Task: estimate the SevenNet-l3i5 (machine-learned potential) result for HfMnRhFe (P4/nmm, No. 129).
Answer: volume per atom 15 Å³/atom

Q: What does LDA give for AgF2 (Cmce, No. 64) (biaxially strained by +1% in the (010) plane)?
A: The volume per atom is 13 Å³/atom.
Experimentally, unstrained AgF2 (Pbca) has a volume of 13.80 Å³/atom (diffraction).

Q: What does r2SCAN give for Zn2HgTe3 (P1, No. 1) (uniaxial strain ε = +1.2% along [001])?
A: The volume per atom is 28 Å³/atom.

Q: What does r2SCAN give for V2WN3 (P3, No. 143) (biaxially strained by +1% in the (0001) plane)?
A: The volume per atom is 10 Å³/atom.

Task: estimate the HSE06+D3 result for C8H7BrSe2 (P-1, No. 2).
Answer: volume per atom 13 Å³/atom

Task: estimate the r2SCAN result for α-AgGaO2 (R-3m, No. 166).
Answer: volume per atom 12 Å³/atom
Experimentally, AgGaO2 (Pna21) has a volume of 13.59 Å³/atom (293 K, diffraction).

Q: What does PBEsol give for Ru2CoNiAl4 (P4/mmm, No. 123) (ordering with P4/mmm symmetry, 100% of pairs unlike)?
A: The volume per atom is 12 Å³/atom.

Q: What does r2SCAN give for Hf3PdCoAgAl3 (P-6, No. 174)?
A: The volume per atom is 17 Å³/atom.

Q: What does PBEsol give for La2CdS4 (Fd-3m)?
A: The volume per atom is 28 Å³/atom.

Q: What does MACE-MPA-0 (machine-learned potential) give for MnCo3Ga2 (P-3m1) (+2.4% uniaxial strain along [1-100])?
A: The volume per atom is 12 Å³/atom.

Task: estimate the MS-B86bl result for MgSiBi2 (P4/mmm, No. 123).
Answer: volume per atom 25 Å³/atom

Q: What does PBEsol give for Pd3Ni13 (P-6m2, No. 187) (at 5 gigapascals)?
A: The volume per atom is 11 Å³/atom.

Task: estimate the HSE06 result for CrW3C2N2 (P3m1, No. 156).
Answer: volume per atom 10 Å³/atom

Q: What does PET-OMat-S (machine-learned potential) give for CoAg2CuIn2 (P3m1, No. 156)?
A: The volume per atom is 17 Å³/atom.

Q: What does r2SCAN give for BaCr2GaO8 (P-3) (spins ferromagnetic)?
A: The volume per atom is 14 Å³/atom.

Q: What does PBEsol give for SrNiSeO6 (P312, No. 149)?
A: The volume per atom is 12 Å³/atom.

Q: What does PBEsol give for NpPSe (P4/nmm)?
A: The volume per atom is 20 Å³/atom.

Q: What does PET-MAD-S 1.6 (machine-learned potential) give for CdZnSSe (R3m, No. 160)?
A: The volume per atom is 24 Å³/atom.

Task: estimate the SevenNet-0 (machine-learned potential) result for Hf3PbO (Cmcm, No. 63).
Answer: volume per atom 18 Å³/atom

Task: estimate the r2SCAN result for Sr2ZrPdO6 (P4/mmm) (P4/mmm order with 67% unlike pairs).
Answer: volume per atom 13 Å³/atom

Q: What does r2SCAN+D3(BJ) give for C4H9N7 (P21/m, No. 11) (at 8 gigapascals)?
A: The volume per atom is 7 Å³/atom.
Experiment gives C4H9N7 (P21/m) at ambient pressure a volume of 9.42 Å³/atom (273 K, diffraction).

Q: What does r2SCAN give for Ca2TiO3F2 (P4/nmm)?
A: The volume per atom is 13 Å³/atom.

Task: estimate the PBEsol result for Ga5N2PAs2 (R3m, No. 160).
Answer: volume per atom 17 Å³/atom

Task: estimate the MACE-MPA-0 (machine-learned potential) result for HfTiAg (P4/nmm, No. 129).
Answer: volume per atom 19 Å³/atom